Calculated properties

Within r2SCAN+U, CsCr2F11 (space group I222) is found to have a mass that the first step gives off as F2 of 4.3 %. Within r2SCAN, cadmium metatantalate (space group Aea2) is found to have a density of 8.50 g/cm³, an energy above competing phases of 28 meV/atom and a cohesive energy of 6.50 eV/atom. dittmarite-type KMgPO4·H2O was studied in HSE06, where its computed least direct gap equals 6.97 eV. Within r2SCAN+rVV10, CuCoO2(OH)2 (space group Pm) is found to have a volume of 7.2 Å³ per atom. Sn2ClF7 (space group P4mm) was studied in r2SCAN+rVV10, harmonic, where its lowest optical phonon at Γ (negative if imaginary) by r2SCAN equals 50 cm⁻¹, its highest phonon at Γ without the LO shift by r2SCAN equals 715 cm⁻¹, its lowest phonon among the waves that double the cell (negative if imaginary) by r2SCAN equals 21 cm⁻¹, its most imaginary phonon (negative, or 0 if there is none) by r2SCAN equals 0 cm⁻¹, its top of the phonon spectrum by r2SCAN equals 734 cm⁻¹ and its mean phonon frequency by r2SCAN equals 268 cm⁻¹. K4BeP2 (space group R-3m) was studied in r2SCAN+rVV10, where its density equals 1.71 g/cm³, its energy above competing phases equals -55 meV/atom and its cohesive energy equals 2.61 eV/atom. Within PBE, Pb2BrF3 (space group P-3m1) is found to have a density of 7.63 g/cm³, an energy above competing phases of 58 meV/atom and a cohesive energy of 3.75 eV/atom. ordered TaTe0.5Se1.5 (space group P6_3mc) was studied in vdW-DF-cx, where its density equals 8.98 g/cm³ and its states at Fermi level equals 0.90 per eV per atom. Within r2SCAN, dirubidium telluride (space group Pbcm) is found to have a volume of 50.4 Å³ per atom. Within r2SCAN+U, Sr2GaO3Cl (space group P4/nmm) (no spin) is found to have a formation energy of -2.80 eV per atom. Within r2SCAN+U, TlCoF4 (space group P4/mbm) is found to have a largest atomic moment of 3.09 μB, a magnetisation of 0.00 T and a lead of parallel spins over the best other order of -81 meV per magnetic atom. Within r2SCAN, lithium pertechnetate (space group Cmcm) is found to have a net magnetic moment of 0.00 μB per atom. TiMnH4 (space group R-3m) was studied in HSE06, where its computed band gap equals 0.00 eV. Within r2SCAN, Lu2MgO4 (space group Fd-3m) is found to have a net magnetic moment of 0.00 μB per atom. Within r2SCAN+rVV10, InGeTe (space group P-3m1) (no spin) is found to have a density of 5.62 g/cm³, a cohesive energy of 3.33 eV/atom and a states at Fermi level of 0.01 per eV per atom. ThB2O5 (space group P21/m) was studied in HSE06, where its computed band gap equals 6.43 eV. PbTiTeO6 (space group P312) was studied in HSE06, where its computed band gap equals 2.78 eV. ilmenite-type manganese metatitanate (transition: Néel) was studied in r2SCAN+U fit to orders, Monte Carlo, where its Néel temperature by the fit to orders equals 52 K. In experiments on it, the Néel temperature is 64 K (by magnetic susceptibility and heat capacity). Within r2SCAN+rVV10, BeAuF5 (space group C2/c) (remark: the magnetic order is undecided) is found to have a net magnetic moment of 0.00 μB per atom. CrBe2 (space group P6_3/mmc) was studied in r2SCAN, where its volume equals 9.5 Å³ per atom. Cs2Si2S5 (space group I-42m) was studied in r2SCAN+rVV10, where its density equals 2.68 g/cm³, its energy above competing phases equals 23 meV/atom and its cohesive energy equals 4.14 eV/atom. Within r2SCAN+U, LiNi2O4 (space group Imma) is found to have a volume of 9.2 Å³ per atom. Within r2SCANh, CuGa2PN4 (space group I-4) is found to have a computed least direct gap of 2.47 eV and a density of 5.83 g/cm³. LiReN2 (space group R3m) was studied in r2SCAN, where its computed least direct gap equals 2.48 eV. Within r2SCAN+U, Ag3NiF6 (space group Pmma) is found to have a computed least direct gap of 0.47 eV. SrSnS2 (space group Pc) was studied in vdW-DF-cx, where its density equals 4.30 g/cm³. Within r2SCAN, ZrGeSb (space group P4/nmm) is found to have a bulk modulus of 105 GPa. BaVO3 (space group P4mm) was studied in r2SCAN+U, where its density equals 6.16 g/cm³ and its energy above competing phases equals 91 meV/atom. Within r2SCAN+U, Ba4MnO5 (space group Cmc2_1) is found to have a density of 5.74 g/cm³ and an energy above competing phases of 57 meV/atom. Within r2SCAN, MnH2 (space group P42/mnm) is found to have a net magnetic moment of 1.11 μB per atom. Ni2Al2Si (space group P-3m1) was studied in LDA, where its volume equals 12.6 Å³ per atom. YBi2Cu2O4Se2 (space group I4/mmm) was studied in r2SCAN+rVV10, where its net magnetic moment equals 0.00 μB per atom.